1. Ba5Se4Te (Immm): PET-OMat-S+D3(BJ) (machine-learned potential) lowest zone-center optical phonon frequency (negative if imaginary) 43.67 1/cm
2. B2NAs (P-4m2), at 5 GPa: hybrid DFT (HSE06) theoretical electronic band gap 0.9 eV
3. Ca2Sc2O5 (P4/mmm): MACE-MPA-0+D3(BJ) (machine-learned potential) ΔE_f -3.3 eV atom⁻¹
4. LiNbO3 (P-1): DD-r²SCANH theoretical electronic band gap 6.3 eV [expt.: LiNbO3 (R3c): optical gap 3.85 eV (single crystal, congruent composition, absorption edge at 322 nm)]
5. RbO3Cl (R3m): DFT (PBEsol) volume 17 Å3/atom [expt.: volume 17.51 Å³/atom (diffraction)]
6. hcp nickel (P6_3/mmc): r²SCAN+SOC electronic DOS in a window of about ±0.2 eV centered on the Fermi energy 1.501 states/eV per atom, largest single-site spin moment (m_max) 0.695 μB, maximum absolute site-resolved orbital moment m_orb 0.049 μB [expt.: Ni (Fm-3m): ordered moment 0.62 μB (for Ni, neutron scattering)]
7. Ce2O2S (P-3m1): DFT (PBEsol) lowest zone-center optical phonon frequency (negative if imaginary) 109.9 1/cm
8. Fe2Co (C2/m): HSE12s volume 12 Å3/atom